Calculated properties

r2SCAN predicts that NaAgHgGeSSe3 (P1) has a V/N of 26.5 Å3/atom.
HSE12s predicts that ZnCd5SSe5 (No. 146) (+0.5% biaxial strain in the (0001) plane) has a V/N of 27.5 Å3/atom.
r2SCAN predicts that Ca4AgAu3P4 (Imm2) has a V/N of 20.8 Å3/atom.
AM05 predicts that hexagonal molybdenum phosphide has a V/N of 14.0 Å3/atom. In the lab, MoP (P-6m2) shows a volume of 14.35 Å³/atom (diffraction).
LDA gives Sc2C (P-3m1) a V/N of 17.1 Å3/atom.
SCAN predicts that AgMgRbTe2 (No. 119) has a V/N of 31.7 Å3/atom.
PET-OMat-S (machine-learned potential) gives Au3Al (No. 221) a V/N of 17.3 Å3/atom.
PBEsol gives BaZn2Bi2 (Fmmm) a V/N of 27.3 Å3/atom.
BKS (force field) predicts that beta-cristobalite SiO2 (I-42d) (remark: doubtful) has a V/N of 16.9 Å3/atom. Measurements on SiO2 (P3221) find a volume of 12.54 Å³/atom (diffraction).
PBEsol predicts that Sr2PbO4-type cadmium orthostannate (-1.2% biaxial strain in the (100) plane) has a V/N of 12.5 Å3/atom. When unstrained Cd2SnO4 (Pbam) is measured, the volume is 12.51 Å³/atom (diffraction).
r2SCAN predicts that CoSr2O2Cl2 (No. 139) has a V/N of 17.7 Å3/atom.
r2SCAN gives Si3GeSn2 (No. 156) (-1.5% biaxial strain in the (0001) plane) a V/N of 24.6 Å3/atom.